DFT results

Within GGA-PBE, tetragonal B₂NP (P-4m2) (uniaxial ε_[001] = +4.5%, ε_⊥ = 0) is found to have a theoretical band gap of 0.64 eV.

orthorhombic indium monoiodide (Cmcm) was studied in GGA-PBEsol, where its CBM effective mass equals 0.18 m₀.

Experiment gives KI (Fm-3m) a volume of 44.09 Å³/atom (diffraction). Within PET-OMAD-S (machine-learned potential), rocksalt potassium iodide is found to have a mean atomic volume of 43.0 Å³/atom.

Within DFT-LDA, NaTl-type lithium aluminide (at a pressure of 5 GPa) is found to have a N(E) within ~0.2 eV of E_F of 0.158 states/eV per atom and a ⟨v_F⟩ of 5.293 10⁵ m/s.

Within DFT-LDA, hexagonal NaNbO₂ (P6₃/mmc) is found to have a ΔH_f of -2.62 eV atom⁻¹.

Experiment gives unstrained GaAs (F-43m) a band gap of 1.42 eV (300 K, bulk). zinc-blende GaAs (F-43m) (-3% biaxial strain in the (001) plane) was studied in HSE06 hybrid DFT, where its theoretical minimum direct energy gap equals 1.545 eV.

Within PET-OMat-S (machine-learned potential), Zr4CN3 (Pm-3m) is found to have a mean atomic volume of 12.4 Å³/atom.

Mg2SiO4 (Fd-3m) (at 7.5 GPa) was studied in vdW-DF-C09 (remark: doubtful), where its orientationally averaged effective hole mass (harmonic average) equals 2.916 m₀.

As measured, unstrained CdS (P63mc) has a thermal conductivity of 16 W/(m K) (300 K) and a thermal conductivity of 20 W/(m K) (along c, 300 K). As measured, unstrained CdS (greenockite, P63mc) has a thermal conductivity of 14 W/(m K) (in the basal plane). wurtzite CdS (P63mc) (+0.5% biaxial strain in the (0001) plane) was studied in GGA-PBEsol, where its wavenumber of the lowest-lying optical phonon at the Brillouin zone centre (negative if imaginary) equals 44.89 1/cm, its average lattice thermal conductivity at 300 K equals 14.24 W m⁻¹ K⁻¹, its lattice thermal conductivity perpendicular to the c axis at 300 K equals 14.18 W m⁻¹ K⁻¹, its lattice thermal conductivity κ_L along c at 300 K equals 14.36 W m⁻¹ K⁻¹ and its mean κ_lat of the monoisotopic crystal at T = 300 K equals 14.98 W m⁻¹ K⁻¹.

Within GGA-PBEsol, tetragonal InAl₂P₂As (I-4m2) is found to have a theoretical band gap of 1.42 eV.

Experimentally, LaOCl (P4/nmm) at ambient pressure has a volume of 19.47 Å³/atom (293 K, diffraction). Within GGA-PBEsol, tetragonal lanthanum oxide chloride (P4/nmm) (at a pressure of 4.5 GPa) is found to have a mean atomic volume of 18.0 Å³/atom.

B2 IrAl (at a pressure of 10 GPa) was studied in GGA-PBE, where its mean atomic volume equals 13.2 Å³/atom.

As measured, BAs (F-43m) has a volume of 13.63 Å³/atom (diffraction). Within PBE+D3(BJ), cubic boron monoarsenide (F-43m) is found to have a mean atomic volume of 13.6 Å³/atom.

tetragonal GaAl₂N₃ (I4/mmm) (under biaxial strain of -2.25% in the (100) plane) was studied in GGA-PBE, where its E(ε) − E(0) equals 18.35 meV atom⁻¹ and its average in-plane stress (tensile positive) equals -14.95 GPa.

In the lab, unstrained BN (zinc blende, F-43m) shows a thermal conductivity of 7.4 W/(cm K) (300 K, highest experimentally achieved). BN (F-43m) (-3% uniaxial strain along [110]) was studied in PET-OMat-S (machine-learned potential), where its average lattice thermal conductivity at 300 K equals 850.1 W m⁻¹ K⁻¹ and its mean κ_lat of the monoisotopic crystal at T = 300 K equals 1744 W m⁻¹ K⁻¹.

rhombohedral CuRhO₂ (R-3m) (at the lattice parameters of CuAlO₂) was studied in GGA-PBEsol, where its mean nearest-neighbour distance equals 1.805 Å and its mean distance d_avg of the 6 nearest atoms from the Rh site equals 1.961 Å.

Within GGA-PBEsol, cubic HfSc₃N₄ (Pm-3m) is found to have a Hill-averaged shear modulus G_H of 184.2 GPa, a VRH Young's modulus of 439.2 GPa, a maximum phonon frequency at Γ (simulation cell) of 539.0 1/cm, an E_mix (ref. HfN and ScN, both Fm-3m) of -75.15 meV atom⁻¹, a Poisson's ratio from the Hill-averaged bulk and shear moduli of 0.192 and a polycrystalline longitudinal sound velocity of 8.385 km s⁻¹.

When Si (phase not stated) at ambient pressure is measured, the electron mass is 0.19 m_e (lowest value of the anisotropic mass). hexagonal diamond elemental silicon (at a pressure of 4 GPa) was studied in rSCAN, where its CBM effective mass equals 0.26 m₀.

theta-tantalum mononitride ([1-100] axis strained uniaxially by +2.25%) was studied in PET-OMat-S (machine-learned potential) (remark: without LO-TO splitting), where its ω_max(Γ) equals 520 1/cm.

Within PET-MAD-S 1.6 (machine-learned potential), cubic ordered Sr₀.₇₅Ca₀.₂₅S (Pm-3m) is found to have a ΔH_f of -2.49 eV atom⁻¹.

wurtzite Si₀.₅Ge₀.₅ was studied in GGA-PBEsol, where its bulk modulus B equals 81 GPa.

Measurements on ZrRu (Pm-3m) find a volume of 17.21 Å³/atom (diffraction). Within DFT-LDA, B2 ZrRu (Pm-3m) is found to have a mean atomic volume of 16.6 Å³/atom.

Within PBEsol on HSE06 bands+SOC, trigonal GaBNP (P3m1) (under biaxial strain of +3% in the (0001) plane) is found to have a one-third of the trace of the electron mobility tensor at 300 K of 838.6 cm2/V·s, an average electron mobility in the strained plane at 300 K of 752.0 cm2/V·s, an out-of-plane electron mobility at 300 K under in-plane strain of 1012 cm2/V·s, a μ_h (300 K, directional average) of 165.8 cm2/V·s, a ⟨μ_h⟩ in the strained plane (300 K) of 212.5 cm2/V·s and a mobility of holes along the normal to the strained plane at T = 300 K of 72.37 cm2/V·s.

In the lab, ZnGeP2 (I-42d) shows a Debye temperature of 428 K (chalcopyrite, calorimetric, 0 K value, low-temperature specific heat). chalcopyrite ZGP (I-42d) was studied in PET-OMAD-S (machine-learned potential), where its elastic tensor component C44 equals 60.22 GPa, its Poisson's ratio from the Hill-averaged bulk and shear moduli equals 0.255, its polycrystalline longitudinal sound velocity equals 5.824 km s⁻¹, its transverse elastic wave velocity in the polycrystal equals 3.340 km s⁻¹ and its Debye temperature from elastic constants equals 409.0 K.